Calculated properties

Bi2MnAlO6 [P4/mmm], external pressure of 8 GPa; GGA-PBE; net spin moment: 0.36 Bohr magnetons per atom
MgReSbBi [I4/mmm], on the lattice of LiReSbBi; r²SCAN; calculated band gap: 0.00 eV
Li2AgGe [R-3m], external pressure of 6 GPa; GGA-PBE; electronic density of states near the Fermi level (within about 0.4 eV): 0.180 states/eV per atom
CsCl-type NiAl, under biaxial strain of -1% in the (110) plane; PET-MAD-S 1.6 (machine-learned potential); V/N: 11.6 Å^3/atom [expt.: unstrained NiAl (Pm-3m): volume 11.96 Å³/atom (diffraction)]
VO2 [I4/mmm], +1% equibiaxial strain in (100), other strain components zero; GGA-PBEsol; net spin moment: 0.33 Bohr magnetons per atom
Ga7N2As5 [R3m]; SevenNet-l3i5 (machine-learned potential); formation enthalpy: -0.14 eV per atom
V2O5, nanosheet, uniaxial Δa/a0 = -1.5%, with a the shortest lattice vector; r²SCAN; ionization potential: 9.21 eV
Y2RhZn [P4/mmm], under biaxial strain of -1.5% in the (001) plane; GGA-PBE; unit-cell edge length a: 3.453 angstrom; unit-cell edge length c: 7.133 angstrom; crystal density: 6.756 g/cm^3; mean nearest-neighbour (NN) spacing: 3.000 angstrom; shortest Y–X distance (X in the first shell): 2.976 angstrom; maximum first-shell Y–neighbour separation r_max: 3.732 angstrom
BaTiTe3 [P63/mmc]; SevenNet-0 (machine-learned potential); stiffness matrix element C44: 1.59 GPa; Voigt-Reuss-Hill Poisson ratio ν_VRH: 0.446; longitudinal wave velocity of the polycrystalline aggregate: 2.396 km s⁻¹; transverse sound velocity vt of the polycrystalline aggregate: 0.751 km s⁻¹; elastic-constant Debye temperature TD: 80.10 K
TiN, uniaxial strain ∥ [001]: -1.5%; r²SCAN (remark: without LO-TO splitting); highest Γ-point phonon frequency: 566 cm⁻¹
zinc-blende CdSe, under biaxial strain of +1.5% in the (111) plane; GGA-PBEsol; unit-cell edge length a: 6.124 angstrom; crystal density: 5.537 g/cm^3; mean nearest-neighbour (NN) spacing: 2.643 angstrom; shortest Cd–X distance (X in the first shell): 2.643 angstrom; maximum first-shell Cd–neighbour separation r_max: 2.655 angstrom; strain perpendicular to the (111) plane: -1.346 % [expt.: unstrained CdSe (sphalerite, F-43m): density 5.674 g/cm³; unstrained CdSe (β (cubic), F-43m): a = 6.05 Å]
ScGaN2 [P-4m2], uniaxial strain ∥ [100]: +4.5%; GGA-PBE; directionally averaged hole effective mass (harmonic mean): 1.396 m0
HfMo2N3 [P-6m2]; MACE-MPA-0 (machine-learned potential); Voigt–Reuss–Hill shear modulus: 152.1 GPa; isotropic Young's modulus in the Voigt–Reuss–Hill (VRH) scheme: 394.9 GPa; stiffness matrix element C11: 494.2 GPa; stiffness matrix element C12: 209.3 GPa; stiffness matrix element C13: 225.4 GPa; stiffness matrix element C33: 648.6 GPa
Ni2OSI2 [Pmm2]; optB88-vdW; V/N: 21.0 Å^3/atom
Al2AsSb [P3m1], uniaxial strain ∥ [1-100]: +1.5%; PET-OMat-S (machine-learned potential); V/N: 27.0 Å^3/atom
YHf2Zr [Pmm2]; PET-MAD-S 1.6 (machine-learned potential); V/N: 24.6 Å^3/atom
LaInSb [I41md], external pressure of 0.5 GPa; GGA-PBE; electronic density of states near the Fermi level (within about 0.2 eV): 0.428 states/eV per atom
Co2Pd [P-3m1]; GGA-PBE; unit-cell edge length a: 2.629 angstrom; unit-cell edge length c: 6.301 angstrom; crystal density: 9.875 g/cm^3; mean nearest-neighbour (NN) spacing: 2.495 angstrom
MnFe2Al [I4/mmm], under biaxial strain of +1.5% in the (100) plane; GGA-PBEsol; highest Gamma-point phonon wavenumber of the calculated cell: 399.3 cm⁻¹; largest on-site spin moment: 2.130 μB; elastic strain energy: 7.354 meV/atom; avg. in-plane stress (+ = tension): 6.922 GPa
Ni3Ag [Fm-3m]; GGA-PBEsol; electronic density of states near the Fermi level (within about 0.2 eV): 1.634 states/eV per atom; ⟨vF⟩: 1.771 10⁵ m/s; electron spin polarization in an energy window around EF: -76.88 %; largest on-site spin moment: 0.634 μB
Sc3InGa2N6 [C2/m], C2/m-type order, 40% pairs of dissimilar atoms; WC (remark: doubtful: it includes the strain energy of another functional's geometry); ΔE relative to the C2 configuration: -11.81 meV/atom
Ce3ZrO8 [P4/mmm]; MACE-MPA-0+D3(BJ) (machine-learned potential); lowest zone-centre optic mode frequency (negative when imaginary): 63.50 cm⁻¹
Cr2O3 [R-3c], -2.25% uniaxial strain along [0001], other dimensions held; DFT-LDA; calculated minimum vertical band gap: 1.434 eV [expt.: Cr2O3 (corundum, R-3c): smallest direct gap 3.2 eV (film, 300 K, UV-Vis-IR absorption)]
HfZrNbN3 [Imm2], under biaxial strain of +1.5% in the (100) plane; SevenNet-0 (machine-learned potential); V/N: 11.9 Å^3/atom
corundum-type In2O3, under biaxial strain of +2% in the (0001) plane; PBE0@PBE; calculated minimum vertical band gap: 2.964 eV [expt.: unstrained In2O3 (Ia-3): band gap 2.7 eV]
As2Si3O9 [P63/m]; HSE06@PBE; calculated band gap: 6.35 eV
CuInO2 [P3m1], uniaxial strain ∥ [0001]: +3%; AM05; electronic density of states near the Fermi level (within about 0.2 eV): 0.436 states/eV per atom; ⟨vF⟩: 1.900 10⁵ m/s; elastic strain energy: 2.477 meV/atom; uniaxial stress (+ tensile, − compressive): 2.205 GPa
YHfRu2 [P4/mmm], -3.6% biaxial strain in the (001) plane; GGA-PBE; electronic density of states near the Fermi level (within about 0.2 eV): 0.429 states/eV per atom; ⟨vF⟩: 6.508 10⁵ m/s; elastic strain energy: 49.01 meV/atom; avg. in-plane stress (+ = tension): -11.75 GPa
CdCo3O4 [R-3c]; r²SCAN; largest on-site spin moment: 2.350 μB
Ga5P2Bi3 [Imm2]; GGA-PBE; maximum first-shell Bi–neighbour separation r_max: 2.796 angstrom
CuSiSb2 [P4/mmm], external pressure of 4 GPa; rSCAN; electronic density of states near the Fermi level (within about 0.2 eV): 0.463 states/eV per atom
GaZnInO4 [R3m]; SevenNet-0 (machine-learned potential); formation enthalpy: -1.68 eV per atom